According to PET-OMat-S (machine-learned potential), rhombohedral LaNaO2 [R-3m, no. 166] (at 10 GPa) has an atomic volume of 18.2 Å³/atom.

At the DFT-PBEsol level, orthorhombic Cu3Co [Pmm2, no. 25] shows an atomic volume of 11.1 Å³/atom.

At the DFT-PBE level, ReO3-type WO3 shows an atomic volume of 14.0 Å³/atom. Experimentally, WO3 (P21/c) has a volume of 13.22 Å³/atom (diffraction).

At the RPBE level, MgZnO2 [R-3m] (-1% biaxial strain in the (0001) plane) shows an atomic volume of 10.1 Å³/atom.

At the PET-OMat-S (machine-learned potential) level, monoclinic RuIrCo2 [C2/m, no. 12] (+1.6% uniaxial strain along [010]) shows an atomic volume of 12.7 Å³/atom.

According to vdW-DF-cx, monoclinic WPtS4 [P2/m, no. 10] (at 1.5 GPa) has an atomic volume of 17.8 Å³/atom.

According to DFT (r2SCAN), rhombohedral Y2CN [R-3m, no. 166] has an atomic volume of 15.6 Å³/atom.

According to SevenNet-l3i5+D3(BJ) (machine-learned potential), tetragonal Pb2HfZrO6 [P4mm, no. 99] (+1.6% biaxial strain in the (110) plane) has an atomic volume of 14.9 Å³/atom.

According to SevenNet-0 (machine-learned potential), tetragonal LuNbO4 [P-4m2, no. 115] has an atomic volume of 11.2 Å³/atom.

At the PET-OMAD-S (machine-learned potential) level, orthorhombic Pt2Ge3 [Pnma, no. 62] (+0.8% uniaxial strain along [001]) shows an atomic volume of 17.3 Å³/atom.

At the AM05 level, rhombohedral In2Ga3As5 [R3m, no. 160] shows an atomic volume of 25.0 Å³/atom.

According to PET-OMAD-S (machine-learned potential), orthorhombic AgCuO [Cmme, no. 67] (at 2.5 GPa) has an atomic volume of 13.8 Å³/atom.

According to PET-MAD-S 1.6+D3(BJ) (machine-learned potential), tetragonal CaPbHfTiO6 [I-4, no. 82] has an atomic volume of 12.4 Å³/atom.

According to DFT-PBE, orthorhombic SrPbRu2O6 [Imm2, no. 44] has an atomic volume of 12.5 Å³/atom.

At the PET-MAD-S 1.6 (machine-learned potential) level, cubic RbCdF3 [Pm-3m, no. 221] shows an atomic volume of 17.1 Å³/atom.

According to DFT-PBE, CdO [F-43m] has an atomic volume of 17.0 Å³/atom. Experimentally, CdO (Fm-3m) has a volume of 12.94 Å³/atom (diffraction).

At the PET-OMAD-S (machine-learned potential) level, orthorhombic TiMoN [Imma, no. 74] (+1% uniaxial strain along [010]) shows an atomic volume of 11.8 Å³/atom.

At the DFT (LDA) level, trigonal Cu2ZnSnO4 [P-3m1, no. 164] (at 4 GPa) shows an atomic volume of 12.2 Å³/atom.

According to rev-vdW-DF2, cubic K3Bi has an atomic volume of 40.6 Å³/atom. When K3Bi (P63/mmc) is measured, the volume is 45.17 Å³/atom (diffraction).

At the DFT (LDA) level, monoclinic CdZnV2O7 [C2, no. 5] (+0.75% biaxial strain in the (001) plane) shows an atomic volume of 12.5 Å³/atom.

According to GFN1-xTB (tight binding), hexagonal WSSe [P-6m2, no. 187] has an atomic volume of 17.9 Å³/atom.

At the DFT-PBE level, cubic Cr4Ir7Ge6 [Im-3m, no. 229] shows an atomic volume of 15.3 Å³/atom.

At the PET-OMAD-S (machine-learned potential) level, orthorhombic KC8 [Fddd, no. 70] shows an atomic volume of 12.4 Å³/atom.

According to DFT-PBE, rhombohedral TaNbC2 [R-3m, no. 166] (+1.2% biaxial strain in the (0001) plane) has an atomic volume of 11.4 Å³/atom.